{"compound": "BaNi2Sn2O7", "space_group": "I4/mmm", "method": "DFT (LDA)", "remark": "not the ground state", "electronic DOS in a window of about ±0.4 eV centered on the Fermi energy [states/eV per atom]": 0.355, "spin polarisation of the electronic states near the Fermi level [%]": -29.81, "largest atomic spin magnetic moment [μ_B]": 1.413}
{"compound": "CsRbBr₂", "space_group": "P3̄m1", "system": "2/2 SL", "method": "DFT-PBEsol", "calculated band gap [eV]": 3.92}
{"compound": "TiMoS₄", "space_group": "R3m", "method": "GFN1-xTB (tight binding)", "remark": "doubtful: it relaxed to a cell whose proportions differ from the given one's by over 8%", "atomic volume [Å³ per atom]": 17.5}
{"compound": "Cs2Ag2Si3C", "space_group": "Pmm2", "method": "DFT (r2SCAN)", "remark": "doubtful: the cell and its end members may not have kept one structure", "ΔH_mix relative to CsAgC₂ (P42/mmc) and CsAgSi₂ (P42/mmc) [meV/atom]": 150.7}
{"compound": "Ca₂VAsO₇", "space_group": "Cm", "method": "DFT (r2SCAN)", "atomic volume [Å³ per atom]": 14.6}
{"compound": "BaNiO3", "space_group": "P63mc", "lab value": "volume 13.20 Å³/atom (diffraction)", "method": "DFT-PBEsol", "atomic volume [Å³ per atom]": 13.0}
{"compound": "D023 Pd₃In", "system": "+1% [001] uniaxial strain", "method": "PET-OMat-S (machine-learned potential)", "atomic volume [Å³ per atom]": 16.5}
{"compound": "SrZrP2O8", "space_group": "C2/m", "system": "on the lattice of BaZrP2O8", "method": "hybrid DFT (HSE06)", "calculated smallest direct gap [eV]": 5.866}